Calculated properties

With DFT (LDA), we obtain for WFe [Cmmm] (-3.6% biaxial strain in the (001) plane) a calculated energy band gap of 0.00 eV.
Calculations on CaNb₂O₆Sr [No. 225] (at the lattice parameters of SrCaTi₂O₆) with hybrid DFT (HSE06) yield a calculated energy band gap of 0.00 eV.
With DFT-PBEsol, we obtain for AuIn₂Ni [No. 12] a calculated energy band gap of 0.00 eV.
Calculations on a nanosheet of GeS₄Sb₂ with HSE03 yield a calculated energy band gap of 0.26 eV.
Calculations on RuSe₂ [No. 58] (-0.8% uniaxial deformation along [010]) with DFT-PBE yield a calculated energy band gap of 0.64 eV. When unstrained RuSe2 (Pa-3) is measured, the optical gap is 1.0 eV (298 K).
With DFT (LDA), we obtain for HgO₄S [No. 216] a calculated energy band gap of 1.75 eV. Measurements on HgO4S (Pmn21) find a band gap of 4.13 eV (298 K, UV-Vis-NIR transmittance).
Calculations on double perovskite Ba2MgWO6 [Fm-3m] (-4.5% uniaxial strain along [001]) with DFT-PBE yield a calculated energy band gap of 2.72 eV.
Calculations on ordered Zn₀.₅Hg₀.₅I₂ [No. 115] (-1.2% (001) biaxial strain) with HSE06@PBE yield a calculated energy band gap of 2.51 eV.
With GW (G₀W₀@LDA), we obtain for CuS₂Sc [No. 156] (-2.4% uniaxial deformation along [0001]) a calculated energy band gap of 1.87 eV. In experiments on unstrained CuS2Sc (P3m1), the band gap is 2.05 eV (powder, diffuse reflection spectroscopy).
With DFT (r2SCAN), we obtain for Br₃NY₂ [No. 72] (under an applied pressure of 3 GPa) a calculated energy band gap of 3.45 eV.
With RPBE, we obtain for a nanosheet of ordered SnS₀.₅Se₁.₅ a calculated energy band gap of 0.87 eV.
Calculations on AgCl₆Cs₂La [No. 225] with HSE03 yield a calculated energy band gap of 4.94 eV.